Computed values

Within GW (G₀W₀@HSE06), tetragonal BaO2 (space group I4/mmm) (-3% biaxial strain in the (110) plane) is found to have a computed band-gap energy of 4.3 eV.
When GaN (F-43m) is measured, the band gap is 3.3 eV (zincblende, 0 K, direct). Within WC, zinc-blende GaN (space group F-43m) is found to have a computed band-gap energy of 1.7 eV.
Within HSE12+SOC, TiW$_2$N$_3$ (space group P6$_3$mc) is found to have a computed band-gap energy of 0.0 eV.
Within vdW-DF3-opt1, LaZn$_3$Si (space group P4mm) is found to have a computed band-gap energy of 0.0 eV.
AuCu$_2$AsTe$_4$ (space group I-42m) (in the AgCu$_2$AsTe$_4$ lattice) was studied in hybrid DFT (HSE06), where its computed band-gap energy equals 0.0 eV.
Within PBE0, ordered In$_{0.5}$Al$_{0.5}$S (space group C2) is found to have a computed band-gap energy of 2.5 eV.
Experimentally, Mg3NSb (Pm-3m) has a smallest direct gap of 1.3 eV (film, 295 K, optical absorption onset). antiperovskite Mg$_3$NSb (in the Mg$_3$NBi lattice) was studied in TM, where its computed band-gap energy equals 0.7 eV.
Within hybrid DFT (HSE06), Mg$_4$Hg$_2$Te$_5$S (space group P1) is found to have a computed band-gap energy of 1.9 eV.
Within hybrid DFT (HSE06), ordered Cd$_{0.2}$Zn$_{0.8}$O (space group R3m) (+3% biaxial strain parallel to (0001), zero out-of-plane strain) is found to have a computed band-gap energy of 1.8 eV.
In3Ga2N5 (space group R3m) was studied in hybrid DFT (HSE06), where its computed band-gap energy equals 1.0 eV.
Within hybrid DFT (HSE06), Cd$_4$Hg$_3$S$_6$Se (space group R3m) is found to have a computed band-gap energy of 0.7 eV.
Within TASK, TiV$_3$O$_6$ (space group R3) is found to have a computed band-gap energy of 0.0 eV.
Within DFT (r2SCAN), ordered Si$_{0.125}$Ge$_{0.875}$ (space group I-42m) is found to have a computed band-gap energy of 0.5 eV.
Ba$_3$Mg$_2$Cu$_2$As$_4$ (space group P-3m1) was studied in PBE0, where its computed band-gap energy equals 1.5 eV.
Ca$_3$Ir$_2$Au (space group P4/mmm) was studied in hybrid DFT (HSE06), where its computed band-gap energy equals 0.0 eV.
CoPdZn2N (space group P4/mmm) was studied in PBEsol+DMFT, where its computed band-gap energy equals 0.0 eV.
WAu$_5$ (space group P2/m) was studied in hybrid DFT (HSE06), where its computed band-gap energy equals 0.0 eV.
Within rSCAN, CaYPt2 (space group P4/mmm) is found to have a computed band-gap energy of 0.0 eV.
When PbSnO3 (Fd-3m) is measured, the band gap is 2.8 eV (powder, UV-vis diffuse reflectance). PbSnO$_3$ (space group R-3c) was studied in DSH, where its computed band-gap energy equals 3.5 eV.
Within DFT (r2SCAN), LaCo2Ga2B (space group P4/mmm) (+1.12% shear strain between [100] and [001]) is found to have a computed band-gap energy of 0.0 eV.
Experiment gives unstrained ZnS (phase not stated) a band gap of 3.6 eV (bulk). Within DFT (PBEsol), 15R-ZnS (+4.5% biaxial strain parallel to (0001), zero out-of-plane strain) (remark: doubtful: a label or description may not fit the structure that was computed) is found to have a computed band-gap energy of 1.7 eV.
In$_3$GaN$_2$SbP (space group Cm) was studied in DFT (r2SCAN), where its computed band-gap energy equals 0.0 eV.
Within DFT (PBEsol), CaSn$_2$S$_3$ (space group I4/mmm) (remark: doubtful: the gap is so narrow that the bands may be crossed or inverted) is found to have a computed band-gap energy of 0.0 eV.
Within HSE12s, MgAl$_2$O$_4$ spinel (+0.8% uniaxial strain parallel to [110]) is found to have a computed band-gap energy of 7.5 eV.